Simulation summary

When CsRh3O6 (space group P-4) is calculated with r2SCAN meta-GGA, the modulus of rigidity is 30 GPa and the Young's modulus of elasticity is 82 GPa.
We ran r2SCAN meta-GGA on Al₂N₃H₃ (space group Cmc2₁, orthorhombic) and found that its modulus of rigidity is 51 GPa and its Young's modulus of elasticity is 121 GPa.
We ran r2SCAN meta-GGA on hexagonal ReB₂ (space group P6₃/mmc, hexagonal) and found that its modulus of rigidity is 292 GPa and its Young's modulus of elasticity is 686 GPa. In the lab, it shows a shear modulus of 273 GPa (hexagonal ReB2 type, 295 K, resonant ultrasound spectroscopy) and a Young's modulus of 712 GPa.
We ran r2SCAN meta-GGA on Fe₂AlGeSi (space group Pmma, orthorhombic) and found that its modulus of rigidity is 97 GPa and its Young's modulus of elasticity is 232 GPa.
When Ba₂Sc₈Ir₅Cu₃ (space group I4/mmm, tetragonal) is calculated with r2SCAN meta-GGA, the modulus of rigidity is 23 GPa and the Young's modulus of elasticity is 55 GPa.
We ran r2SCAN+rVV10 on NaInGeSe₄ (space group I4̄, tetragonal) and found that its modulus of rigidity is 10 GPa and its Young's modulus of elasticity is 26 GPa.
When Sc2ZrMoN4 (space group P-1) is calculated with r2SCAN meta-GGA, the modulus of rigidity is 160 GPa and the Young's modulus of elasticity is 394 GPa.
When Lu3Y3MoAs2 (space group P-62m) is calculated with DFT (PBEsol), the modulus of rigidity is 38 GPa and the Young's modulus of elasticity is 96 GPa.
We ran r2SCAN meta-GGA on Mg₇Sn₉F₄₈ (space group R3̄, rhombohedral) and found that its modulus of rigidity is 26 GPa and its Young's modulus of elasticity is 55 GPa.
When Zn₂InGaAl₂Sn₂N₈ (space group Pc, monoclinic) is calculated with r2SCAN+rVV10, the modulus of rigidity is 85 GPa and the Young's modulus of elasticity is 219 GPa.
We ran r2SCAN+rVV10 on HgCdSnGeAs4 (space group I-4) and found that its modulus of rigidity is 25 GPa and its Young's modulus of elasticity is 65 GPa.
When low-temperature orthorhombic La₂NiO₄ is calculated with r2SCAN+U+rVV10, the modulus of rigidity is 72 GPa and the Young's modulus of elasticity is 186 GPa.